Calculated properties

1. W3MoGeSi7 (Pmm2), neutral Ge antisite on the W site (next to 1 Ge and 9 Si), 24-atom simulation cell: LAK density of states N(E) averaged over approximately EF ± 0.4 eV 0.267 states/eV per atom
2. Ru2PtNi (P3m1), (11-20) surface, 8.1 Å film: LDA WF 4.78 eV
3. FeNi6In (P4/mmm): vdW-DF2 (remark: doubtful: it includes the strain energy of another functional's geometry) E_f 0.11 eV/atom
4. PdCuSiGe3 (R3m): r2SCAN+rVV10 density of states N(E) averaged over approximately EF ± 0.4 eV 0.314 states/eV per atom
5. InGa3Al2N6 (P3m1), neutral In antisite on the Ga site (site 2 of 3), 36-atom supercell, elemental reference states: PET-MAD-S 1.6 (machine-learned potential) formation energy 1.38 eV
6. alpha-Fe, (111) face, slab thickness = 8.9 Å: EAM (force field) surface energy γ 2.00 J/m2; vs observed: Fe (Im-3m): mean surface energy = 1.95 J/m² (in ultra high vacuum or helium)
7. TiTaC2 (P4/mmm), (110) face, slab thickness = 4.4 Å: LDA (remark: doubtful) WF 3.83 eV
8. B20 MnSi (P213), (001) face, slab thickness = 4.5 Å: PBEsol mean nearest-neighbour (NN) spacing 2.335 Å, slab thickness between the outermost nuclei 3.002 Å, closest atom–atom distance 2.305 Å
9. Ge2PbC3 (P3m1): optB86b-vdW density of states N(E) averaged over approximately EF ± 0.4 eV 0.209 states/eV per atom
10. Sn3Ge2Si (P3m1): PET-OMAD-S (machine-learned potential) polycrystalline shear modulus in the Voigt-Reuss-Hill approximation 25.11 GPa, E_Hill 64.84 GPa, second-order elastic constant C11 90.13 GPa, second-order elastic constant C12 34.54 GPa, second-order elastic constant C13 30.33 GPa, second-order elastic constant C33 94.78 GPa
11. In3Ga2PAs4 (R3m), (11-20) surface, 4.2 Å film: PBE E_vac − E_CBM 3.65 eV
12. NaY2CuS4 (Cmcm): r2SCAN+D3(BJ)-ATM harmonic average of the effective mass of holes over crystal directions 0.744 m_e
13. TaFe2 (Fd-3m): PBEsol density of states N(E) averaged over approximately EF ± 0.4 eV 1.233 states/eV per atom, near-EF spin polarization -12.79 %, largest single-site spin moment (m_max) 1.358 μB
14. ordered Hf0.75Zr0.25O2 (I-42m): PBE highest zone-center phonon frequency of the computed cell 691.8 cm^-1, energy of mixing ΔE_mix (reference states: HfO2 and ZrO2, both in space group P42/nmc) 0.258 meV/atom
15. Ga2AlAs3 (Imm2), (010) face, slab thickness = 12.2 Å: PBEsol+D3(BJ) (remark: doubtful: it includes the strain energy of another functional's geometry) surface energy γ 0.92 J/m2
16. TlYS2 (R-3m), (11-20) face, slab thickness = 7.9 Å: r2SCAN valence band maximum below the vacuum level 4.96 eV
17. NbCoNiSi2 (I-4m2): PBEsol density of states N(E) averaged over approximately EF ± 0.4 eV 0.637 states/eV per atom, near-EF spin polarization 3.20 %, largest single-site spin moment (m_max) 0.186 μB
18. HfNbC2 (P3m1), substitutional P on the C site, 1-in-18 replacement: PBE a 3.243 Å, unit-cell parameter c 5.330 Å, average nearest-neighbor distance at the 8-coordinate dopant site 2.461 Å, volumetric strain based on volume per atom 2.507 %
19. V3B4 (Immm), (100) face, slab thickness = 4.4 Å: r2SCAN WF 4.75 eV
20. GeBi2Se4 (R3m): HSE03 calculated energy band gap 0.39 eV
21. InAlN2 (P3m1), C substituting for N (site 5 of 6), 5.56% C: PBEsol (remark: doubtful) total spin magnetic moment of the cell 0.120 μB, largest single-site spin moment (m_max) 0.036 μB
22. TiSiC2 (R3m), neutral C-on-Ti antisite, 64-atom cell, from the pure elements: PBEsol formation energy 3.92 eV
23. MnP-type PtSi, (010) face, slab thickness = 3.6 Å: LDA WF 5.14 eV; vs observed: PtSi (Pnma): work function = 4.97 eV
24. vacancy-ordered double perovskite Cs2PtBr6, (110) face, slab thickness = 3.8 Å: PBEsol E_vac − E_CBM 4.37 eV
25. CuAl2 (Cmmm): PBEsol a 3.884 Å, unit cell dimension b 11.63 Å, unit-cell parameter c 3.790 Å
26. YCl3 (C2/m), ultrathin sheet, 1 layer thick: PBE+D3(BJ) valence band maximum below the vacuum level 8.34 eV
27. ω-Hf: MACE-MPA-0 (machine-learned potential) average volume per atom 22.3 Å3/atom; vs observed: Hf (P63/mmc): volume = 22.38 Å³/atom (diffraction)
28. Ti6TaVC4 (Cm), Hf substituting for Ti (site 4 of 4), 1 in 12: r2SCAN density of states N(E) averaged over approximately EF ± 0.4 eV 0.596 states/eV per atom
29. SiCO4 (C2221), neutral O vacancy defect (site 2 of 2), 24-atom supercell, elemental reference states: PBE formation energy 4.15 eV
30. Sc2Ge2Te5 (P-3m1), substitutional Ga on the Ge site, 1-in-8 replacement: PET-OMat-S (machine-learned potential) (remark: doubtful: it includes the strain energy of another functional's geometry) substitutional energy -0.76 eV
31. MgScGaO4 (R3m): PBEsol (remark: without LO-TO splitting) ω_max(Γ) 662 cm^-1
32. YSc6InN8 (Cmmm), neutral Sc vacancy defect (site 2 of 2), 32-atom supercell, elemental reference states: r2SCAN (remark: doubtful: it includes the strain energy of another functional's geometry) formation energy 10.13 eV